Task: estimate the r²SCAN result for the InMg3(10-11) surface (P63/mmc) (MgIn termination above 2 Mg).
Answer: half the trace of the surface stress tensor (tensile positive) 1.1 N/m

Q: What does r2SCAN with HSE06 band edges give for a missing Mg atom (v_Mg) in SnMg6O8 (Fm-3m) (in the growth that favours it most) (remark: The perfect crystal gains by a distortion that a defect or a carrier set off in another calculation, so it is probably unstable at 0 K, and these numbers are for the undistorted form)?
A: The formation energy E_f of the defect with charge +2 for a Fermi level at the top of the valence band is 3.55 eV, the formation energy E_f of the defect with charge -1 for a Fermi level at the top of the valence band is 4.81 eV and the formation energy E_f of the defect with charge -2 for a Fermi level at the top of the valence band is 6.82 eV.

Q: What does r2SCAN+rVV10 give for Co2Se2BrCl (Pmm2)?
A: The cell volume per atom is 19.9 Å3/atom.

Task: estimate the r2SCAN with HSE06 band edges result for Zr on Tb's site in TbErAg2Se4 (Cmm2) (remark: further charges may be stable; 4f levels left out).
Answer: (0/1+) donor level above the valence band 1.20 eV and (0/1+) donor level below the conduction band 0.62 eV

Task: estimate the PBE0 result for Mg on Zr's site next to Ti on Zr's site in monoclinic ZrO2 (P21/c) (remark: the host may rearrange around Mg_Zr–Ti_Zr(+1); the host may rearrange around Mg_Zr(+1)).
Answer: binding energy (Mg_Zr (q = +1) + Ti_Zr (q = 0) → (Mg_Zr-Ti_Zr) (q = +1), positive = bound) -0.09 eV

Task: estimate the r2SCAN with HSE06 band edges result for a F dopant on an O site (F_O) in SnSr2O4 (Cmce) (site 8f at 0 0.16 0.05).
Answer: number of unpaired electrons in the +1 charge state 0.00, number of unpaired electrons in the 0 charge state 1 and number of unpaired electrons in the -1 charge state 0.00

Q: What does r²SCAN give for the BiInPd2Hf2(101) surface (I-42d) (half a layer of Pd termination above HfBi, Pd and HfIn, from the bulk band edges)?
A: The valence band maximum below the vacuum level is 4.07 eV.

Task: estimate the HSE06 result for the (100) surface of Ca2BN2F (Pnma) (ending in Ca over F, from the bulk band edges).
Answer: EA -0.51 eV

Task: estimate the HSE06 result for a H interstitial defect (H_i) in Ag5PO4Se (P4/nmm).
Answer: (0/1+) donor level above the valence band 1.33 eV and (0/1+) donor level below the conduction band 0.02 eV

Q: What does r²SCAN give for a random alloy of CuIn0.367Sc0.633O2 (R-3m)?
A: The mean separation between nearest-neighbor indium and oxygen atoms is 2.18 Å and the mean separation between nearest-neighbor scandium and oxygen atoms is 2.12 Å.

Q: What does r²SCAN give for Cu2MgSiSe4 (Pmn21)?
A: The cell volume per atom is 22.0 Å3/atom.
Experiment gives Cu2MgSiSe4 (Pmn21) a volume of 21.98 Å³/atom (293 K, diffraction).

Q: What does r²SCAN give for a vacancy of Al next to interstitial H in wurtzite AlN (P63mc)?
A: The (0/1+) donor level above the valence band is 0.40 eV, the (1-/0) acceptor level above the valence band is 1.38 eV and the (2-/1-) double acceptor level above the valence band is 1.86 eV.

Task: estimate the r2SCAN+rVV10 with HSE06 band edges result for a missing Sb atom (v_Sb) in CuAu-ordered Ga2SbAs (remark: further charges may be stable).
Answer: (1-/1+) transition level above the valence band 0.03 eV and (1-/1+) transition level below the conduction band 0.64 eV

Task: estimate the r²SCAN result for the Pt3Fe2(010) surface (Fdd2) (Pt termination above Fe).
Answer: half the trace of the surface stress tensor (tensile positive) 2.5 N/m

Q: What does r2SCAN+rVV10 with HSE06 band edges give for a missing Cd atom (v_Cd) in wurtzite CdTe (P63mc) (in the growth that favours it most) (remark: further charges may be stable)?
A: The defect formation energy with E_F halfway between the VBM and CBM is 1.10 eV.

Task: estimate the r2SCAN with HSE06 band edges result for a Eu dopant on a Hg site (Eu_Hg) in HgCu2SiTe2S2 (C2) (in the growth that favours it most).
Answer: defect formation energy with E_F halfway between the VBM and CBM 0.70 eV

Q: What does r2SCAN+rVV10 with HSE06 band edges give for a missing Y atom (v_Y) in Y2BaTe4 (Pnma) (site 4c at 0.06 0.25 0.39) (remark: further charges may be stable)?
A: The number of unpaired electrons in the +1 charge state is 0.00, the number of unpaired electrons in the -1 charge state is 0.00, the number of unpaired electrons in the -2 charge state is 1 and the number of unpaired electrons in the -3 charge state is 0.00.

Task: estimate the r2SCAN with HSE06 band edges result for a Mg dopant on a Nd site (Mg_Nd) in α-NdB3O6 (in the growth that favours it most) (remark: further charges may be stable).
Answer: formation energy E_f of the defect with charge 0 for a Fermi level at the top of the valence band 2.93 eV and formation energy E_f of the defect with charge -1 for a Fermi level at the top of the valence band 4.64 eV

Q: What does r²SCAN give for the TiLaSbO6(11-20) surface (P312) (2 O termination above O)?
A: The surface energy per unit area is 1.25 J m⁻².

Q: What does r²SCAN give for the Ni2Fe3(015) surface (Immm) (Ni2Fe3 termination above Ni2Fe3)?
A: The sphere-integrated magnetisation of the outermost iron atoms is 3.14 μ_B and the sphere-integrated magnetisation of the outermost nickel atoms is 0.86 μ_B.

Q: What does HSE06 give for a missing O atom (v_O) in HfCa6O8 (Fm-3m) (site 24e at 0.22 0 0) (remark: further charges may be stable)?
A: The (1+/2+) double donor level above the valence band is 2.82 eV, the (1+/2+) double donor level below the conduction band is 3.02 eV, the (0/1+) donor level above the valence band is 4.21 eV and the (0/1+) donor level below the conduction band is 1.64 eV.

Q: What does HSE06 give for the HgK6Se4(11-20) surface (P63mc) (K termination above KSe, from the bulk band edges)?
A: The EA is 1.14 eV.

Task: estimate the r²SCAN result for the (101) surface of SrGe2 (Pnma) (ending in Ge over 3 Ge).
Answer: half the trace of the surface stress tensor (tensile positive) 0.2 N/m

Q: What does r²SCAN give for the InCu(10-10) surface (P6/mmm) (half a layer of InCu termination above In)?
A: The work function is 4.35 eV.

Q: What does r2SCAN with HSE06 band edges give for a Cl dopant on a S site (Cl_S) in shandite SnInCo3S2?
A: The (0/1+) donor level above the valence band is 0.71 eV and the (0/1+) donor level below the conduction band is 0.01 eV.

Q: What does r²SCAN give for the AuBe5-type Cu5Lu(100) surface (half a layer of Cu termination above Lu)?
A: The work function is 3.82 eV.

Q: What does r2SCAN with HSE06 band edges give for a Zn dopant on a Ga site (Zn_Ga) in GaMg2CuSe4 (I-42m) (remark: further charges may be stable)?
A: The number of unpaired electrons in the 0 charge state is 1 and the number of unpaired electrons in the -1 charge state is 0.00.

Task: estimate the r²SCAN result for the (001) surface of MgHg2 (I4/mmm) (ending in Hg over Mg).
Answer: work function 4.35 eV

Q: What does r2SCAN+rVV10 with HSE06 band edges give for a Si dopant on an Al site (Si_Al) in AlInSb2 (P-4m2) (in the growth that favours it most)?
A: The formation energy E_f of the defect with charge +1 for a Fermi level at the top of the valence band is 0.30 eV, the formation energy E_f of the defect with charge 0 for a Fermi level at the top of the valence band is 1.35 eV and the formation energy E_f of the defect with charge -1 for a Fermi level at the top of the valence band is 2.70 eV.

Q: What does r²SCAN give for the Co2Fe2Ge(01-15) surface (R-3m) (Co2Fe2Ge termination above Co2Fe2Ge)?
A: The half the trace of the surface stress tensor (tensile positive) is 2.3 N/m.

Q: What does HSE06 give for the (021) surface of Cu2SiTe3 (Cc) (ending in half a plane of Te over Cu, Te and Cu, from the bulk band edges)?
A: The EA is 4.36 eV.

Q: What does r²SCAN give for the gamma-Ti3O5(132) surface (Ti3O5 termination above Ti3O5)?
A: The surface energy per unit area is 1.47 J m⁻².